Computed values

Q: What does PET-OMat-S (machine-learned potential) give for NiFe7 (C2/m, No. 12) (biaxially strained by +2% in the (001) plane)?
A: The volume is 11.8 Å³ per atom.

Task: estimate the LDA result for Fe2Ni4GeSi (P4/mmm).
Answer: volume 10.6 Å³ per atom

Q: What does PET-OMat-S (machine-learned potential) give for Ni2PtPdSi4 (Pm, No. 6) (uniaxial strain ε = +1.5% along [010])?
A: The volume is 13.8 Å³ per atom.

Task: estimate the PBE result for GaInPAs (Cm, No. 8) (biaxially strained by -2.25% in the (001) plane).
Answer: volume 24.3 Å³ per atom

Q: What does PBEsol give for Cu2O (Pn-3m, No. 224)?
A: The volume is 12.7 Å³ per atom.
When Cu2O (Pn-3m) is measured, the volume is 12.96 Å³/atom (diffraction).

Task: estimate the PET-OMat-S (machine-learned potential) result for TaTiSi (P3212).
Answer: volume 16.0 Å³ per atom

Task: estimate the PBE result for TlAuSeTe (P3m1, No. 156) (under 2 GPa).
Answer: volume 31.1 Å³ per atom

Task: estimate the PBE+U result for Mn2Tb2K2O7 (P-3m1, No. 164).
Answer: volume 21.2 Å³ per atom